{"formula": "Y2Ag2Te3Se", "sg": "P-3m1", "xc": "HSE06 hybrid DFT", "calculated band gap [eV]": 1.3}
{"formula": "AuY2(010)", "sg": "Pnma", "case": "14.7-Å-thick slab", "xc": "HISS", "calculated band gap [eV]": 0.0}
{"formula": "Mn2GdSi2(100)", "sg": "I4/mmm", "case": "5.8-Å-thick slab", "xc": "HSE03", "calculated band gap [eV]": 0.0}
{"formula": "SrSiH6", "sg": "R-3m", "xc": "r2SCAN meta-GGA", "calculated band gap [eV]": 2.4}
{"formula": "AgAlO2", "sg": "P63/mmc", "case": "(10-10) surface, 5.0 Å film", "xc": "AM05", "calculated band gap [eV]": 1.3, "measured": "bulk AgAlO2 (Pna21): band gap 2.95 eV (powder)"}
{"formula": "CoNi2", "sg": "C2/c", "case": "(100) surface, 8.0 Å film", "xc": "HSE06 hybrid DFT", "calculated band gap [eV]": 0.0}
{"formula": "Sn4Cu2Au", "sg": "R-3m", "xc": "r2SCAN meta-GGA", "calculated band gap [eV]": 0.0}
{"formula": "AuRh2Zr2", "sg": "P4/mbm", "xc": "optB86b-vdW", "calculated band gap [eV]": 0.0}
{"formula": "thorium nitride chloride (ThNCl)", "sg": "P4/nmm", "case": "(101) slab, 10.5-Å-thick slab", "xc": "HSE12+SOC", "calculated band gap [eV]": 4.0, "measured": "bulk ThNCl (P4/nmm): band gap 3.79 eV (UV-vis diffuse reflectance)"}
{"formula": "In2GaAlSe6", "sg": "C2/c", "case": "(010) surface, 8.2 Å film", "xc": "r2SCAN meta-GGA", "calculated band gap [eV]": 0.9}
{"formula": "AuLa4Br5", "sg": "C2/m", "xc": "r2SCAN+SOC", "calculated band gap [eV]": 0.0}
{"formula": "ZnBa(11-20)", "sg": "P63/mmc", "case": "11.5-Å-thick slab", "xc": "HSE06 hybrid DFT", "calculated band gap [eV]": 0.0}
{"formula": "pyrite-type platinum(IV) oxide(001)", "case": "4.9-Å-thick slab", "xc": "r2SCAN meta-GGA", "calculated band gap [eV]": 0.0, "measured": "PtO2 (P-3m1): band gap 1.8 eV (nanostructure, quoted from Jin et al.)"}
{"formula": "ordered In0.6Ga0.4P(100)", "sg": "I-4m2", "case": "4.0-Å-thick slab", "xc": "v2-sregTM", "calculated band gap [eV]": 1.6}
{"formula": "Fe4LuGe2", "case": "(100)-oriented film, ≈10 Å thick, Ge → Sn substitution at the outermost Ge sites", "xc": "HSE06 hybrid DFT", "calculated band gap [eV]": 0.0}
{"formula": "V5Si", "sg": "Cmmm", "xc": "HSE06 hybrid DFT", "calculated band gap [eV]": 0.0}